First-principles data

Compound & Symmetry & System & Functional & V/N [Å³/atom] & experiment \\
\hline
LiBO2 & Pna21 & - & r2SCAN+rVV10 & 7.1 & LiBO2 (P21/c): volume = 9.26 Å³/atom (diffraction) \\
Li$_{4}$AgSbS$_{4}$ & P2$_{1}$/m & - & r²SCAN & 19.2 & - \\
HgThF$_{6}$ & P$\bar{6}$m2 & - & r²SCAN & 13.1 & - \\
NaRh$_{2}$Zn$_{3}$ & P6/mmm & - & r²SCAN & 16.4 & - \\
Li3VO4·8H2O & P1 & - & r2SCAN+rVV10 & 8.5 & - \\
ZnIr2S4 & Fd-3m & - & r2SCAN+rVV10 & 17.6 & - \\
CsTaF6 & P63/mmc & - & HSE06 & 30.1 & - \\
MgPtB & P213 & no spin & PBE & 14.7 & - \\
YSbO$_{4}$ & P2/c & - & HSE06 & 12.7 & - \\
cuprous chloride & P$\bar{3}$ & - & r²SCAN & 20.4 & CuCl (P63mc): volume = 21.25 Å³/atom (diffraction) \\
TcSb & P6$_{3}$/mmc & - & r²SCAN & 20.0 & - \\
VCr$_{2}$B$_{2}$ & P4$_{2}$/mnm & - & r²SCAN & 9.1 & - \\
H$_{30}$Si$_{14}$C$_{6}$O$_{25}$ & R$\bar{3}$ & - & r²SCAN & 15.4 & - \\
AgBeP & P4/nmm & - & r2SCAN+rVV10 & 14.5 & - \\
Sr$_{2}$MnTcO$_{6}$ & I4/m & - & r2SCAN+U & 12.1 & - \\
TlCaF$_{3}$ & Pm$\bar{3}$m & - & HSE06 & 18.0 & - \\
Sr4CrRuTc2O12 & P4/m & - & r2SCAN+U & 12.1 & - \\
MoBr3 & P-62m & - & r2SCAN+rVV10 & 28.7 & MoBr3 (Pmmn): volume = 28.53 Å³/atom (diffraction) \\
Nb$_{5}$Pd$_{4}$P$_{4}$ & I4/m & - & PBE & 15.2 & volume = 14.86 Å³/atom (295 K, diffraction) \\
LiCdRe$_{3}$N$_{6}$ & R3 & - & r²SCAN & 11.0 & - \\
barium monoferrite & C2 & - & PBE & 16.3 & BaFe2O4 (Cmc21): volume = 15.40 Å³/atom (diffraction) \\
Lu$_{5}$Ta$_{2}$Nb$_{3}$O$_{20}$ & C2/c & - & r2SCANh & 11.8 & - \\
Cd$_{2}$Si$_{7}$P$_{7}$Te$_{2}$ & P$\bar{3}$ & - & r2SCAN+rVV10 & 24.0 & - \\
MgFeO3 & R3 & - & r2SCAN+U & 9.9 & - \\
NaRe$_{2}$O$_{6}$ & P4/mmm & - & r²SCAN & 12.1 & - \\
FeCu & P4/mmm & - & r²SCAN & 11.8 & - \\
CeY$_{3}$S$_{6}$ & P2$_{1}$/m & - & r²SCAN & 23.9 & - \\
LuTc$_{2}$ & P6$_{3}$/mmc & - & r²SCAN & 17.6 & - \\
Lu2Fe2Ga11 & I4/mmm & - & r²SCAN & 16.7 & - \\
YRh$_{4}$Si$_{2}$ & P4$_{2}$/mnm & - & PBE & 15.7 & - \\
CaMgCu & Pnma & - & PBE & 23.0 & - \\
AgCl$_{3}$ & C2 & - & PBE & 31.3 & - \\